Simulation summary

RuKO4 in I41/a by r2SCAN -> V/N 16.8 Å³ per atom [experimental value: volume = 17.03 Å³/atom (diffraction)]
Al2Mg2S2Se3, neutral V_{Se} defect (3-fold site) in a sheet, 36-atom supercell, referenced to the pure elements by MACE-MPA-0+D3(BJ) (machine-learned potential) -> formation energy E_f 3.97 eV
Ti3GeN in Cmcm, neutral Ge_{Ti} defect (15-fold site), 30-atom supercell, referenced to the pure elements by MACE-MPA-0 (machine-learned potential) -> formation energy E_f 3.16 eV
InHf4MgN2(11-20) slab in P-6m2, 6.4 Å slab by PBEsol -> workfunction 3.35 eV
LiRuO3 in P21/m by MACE-MPA-0 (machine-learned potential) (remark: doubtful: it relaxed to a cell whose proportions differ from the given one's by over 8%) -> V/N 12.6 Å³ per atom
In8N3As5 in I-4m2, Sb_{As} defect (site 2 of 2), 1-in-10 replacement by r2SCAN -> D(E) averaged from about 0.4 eV below to about 0.4 eV above EF 0.204 states/eV per atom
CoTl3Cl5 in I4/mcm, Cd_{Tl} defect (8-fold site), 1-in-12 replacement by r2SCAN -> total spin moment per cell 11 μ_B, maximum spin magnetic moment on a single atom 2.422 μ_B
scheelite-type VScO4 in I41/a by r2SCAN (remark: doubtful) -> harmonic average of the effective mass of holes over crystal directions 1.837 m0
SnZrHf2S8 in C2/m, two-dimensional crystal, 2-layer slab by rVV10 -> electron affinity (EA) 5.81 eV
CsAgAu2Se2 in C2/m, K substituting for Cs, 1 in 6 by HSE06 -> calculated maximum bandgap in the neighbourhood of the Fermi energy 2.520 eV, calculated E_gap (HOMO-LUMO) 2.520 eV
Sn2MoHfSe8 in C2/m by rVV10 (remark: not the ground state) -> min. optical phonon freq. at Γ (imag. as negative) -65.72 cm^-1
Ag3BiSe4 in Pmn21, As substituting for Se (site 1 of 3), 1 in 16 by r2SCAN+SOC -> D(E) averaged from about 0.4 eV below to about 0.4 eV above EF 0.533 states/eV per atom
Ni2PtFe in P4/mmm, neutral V_{Pt} defect, 32-atom supercell, referenced to the pure elements by BEEF-vdW (remark: doubtful: it includes the strain energy of another functional's geometry) -> formation energy E_f 1.93 eV
D019 Ir3W(10-11) slab, 9.7 Å slab by PBEsol (remark: doubtful) -> D(E) averaged from about 0.2 eV below to about 0.2 eV above EF 0.830 states/eV per atom
MoWS3Se in P-6m2, vanadium incorporated on the W sublattice (site 2 of 2), 1-in-6 replacement by HSE06+D3(BJ) (remark: doubtful: it includes the strain energy of another functional's geometry) -> ΔE_sub -0.12 eV
Si2GeSn(100) slab in Ama2, 12.1 Å layer with hydrogen surface passivation by HSE06 -> electron affinity (EA) 3.46 eV
ZnTi8Sb2 in P-1 by r2SCAN -> a-axis lattice constant 4.015 Å, unit cell dimension b 6.941 Å, unit-cell parameter c 7.737 Å
BiAgCs2Cl6 double perovskite in Fm-3m, K_{Ag} defect, 1-in-4 replacement by r2SCAN (remark: doubtful) -> ΔE_sub -2.78 eV
Cu2HgSnTe4 in I-42m, Na substituting for Sn, 1 in 4 by HSE06 -> calculated E_gap (HOMO-LUMO) 0.000 eV
ScYSb(100) slab in P4/nmm, 4.3 Å slab by r2SCAN+SOC -> surface energy per unit area 1.21 J m-2
ZrHfS2Se2 in C2/m, two-dimensional crystal, 2-layer slab by r2SCAN+rVV10 (remark: doubtful: the result may have an error that comes from the set-up or the analysis) -> effective mass of electrons 0.46 m0
Sr4PdAu7Sn2Ge6 in I-42m by r2SCAN -> D(E) averaged from about 0.4 eV below to about 0.4 eV above EF 0.406 states/eV per atom, energy of mixing ΔE_mix (reference states: Sr2Pd4SnGe3 and Sr2Au4SnGe3, both in space group P-4m2) -0.775 meV atom⁻¹
CuRh5Fe4 in P4/mmm by HSE06 -> total magnetic moment per atom 1.89 μB per atom
Ga7AlP4As4 in P-1 by PET-OMat-S (machine-learned potential) -> bulk elastic modulus 72 GPa
LaBiO2Se in P21/m by PBEsol -> V/N 20.6 Å³ per atom
Sn2SSe in Pmc21, two-dimensional crystal, 2-layer slab by rev-vdW-DF2 (remark: doubtful) -> electron affinity (EA) 3.72 eV
Sc3CoIn in P63/mmc by PBEsol -> min. optical phonon freq. at Γ (imag. as negative) 37.19 cm^-1
VTi2B2 in P4/mbm by r2SCAN -> D(E) averaged from about 0.4 eV below to about 0.4 eV above EF 0.857 states/eV per atom
Ta2CaO6(010) slab in C2/m, 7.6 Å slab by HSE06 -> electron affinity (EA) 2.18 eV
Cd4Zn2Se5Te in P3m1, P substituting for Se (site 2 of 5), 1 in 15 by r2SCAN -> a-axis lattice constant 4.227 Å, unit-cell parameter c 21.29 Å, average distance from the dopant site to its 4 nearest neighbors 2.482 Å, ΔV_atom/V_atom -1.129 %
NiSi2 in Fm-3m, Sc_{Ni} defect, 1-in-8 replacement by PBEsol -> D(E) averaged from about 0.4 eV below to about 0.4 eV above EF 0.334 states/eV per atom
Tl2BiAsTe4 in P2/m, neutral Tl vacancy (site 2 of 2), 32-atom cell, from the pure elements by r2SCAN (remark: doubtful: the cell's symmetry or starting geometry may have kept it from a lower structure) -> formation energy E_f 0.97 eV